| Crystal | Space group | Case | Method | Result | lab value |
|---|---|---|---|---|---|
| Ca2AuO2Cl | R-3m | +2% biaxial strain in the (0001) plane, other dimensions held | LDA | energy difference ΔE with respect to the unstrained lattice 7.318 meV/atom; mean biaxial stress (tension positive) 3.180 GPa | - |
| La2Nb2SiO9 | C2/m | - | SevenNet-0 (machine-learned potential) | formation energy per atom -2.98 eV atom⁻¹ | - |
| CrI3 | Pm-3m, #221 | - | HSE | theoretical band gap 0.00 eV | CrI3 (C2/m): optical gap = 1.14 eV (single crystal, 300 K, transmittance and reflectance) |
| SrNiCuSi | P63mc, #186 | - | GGA-PBEsol | theoretical band gap 0.00 eV | - |
| Ca5Ga2As4 | Cmce, #64 | - | r²SCAN | V/N 29.4 Å³ per atom | - |
| Ti3HfCN3 | P4/mmm, #123 | uniaxial strain ∥ [110]: +4.5% | GGA-PBEsol | V/N 10.3 Å³ per atom | - |
| BaSrLaBiO6 | Cm, #8 | lattice fixed to that of BaSrLaTaO6 | mBJ | electron band mass 0.57 m₀ | - |
| Ag3CuSe2 | R32 | -1.5% biaxial strain in the (11-20) plane | BEEF-vdW | density of states N(E) averaged over approximately E_F ± 0.2 eV 0.065 states/eV per atom; energy difference ΔE with respect to the unstrained lattice 2.387 meV/atom; mean biaxial stress (tension positive) -1.113 GPa | - |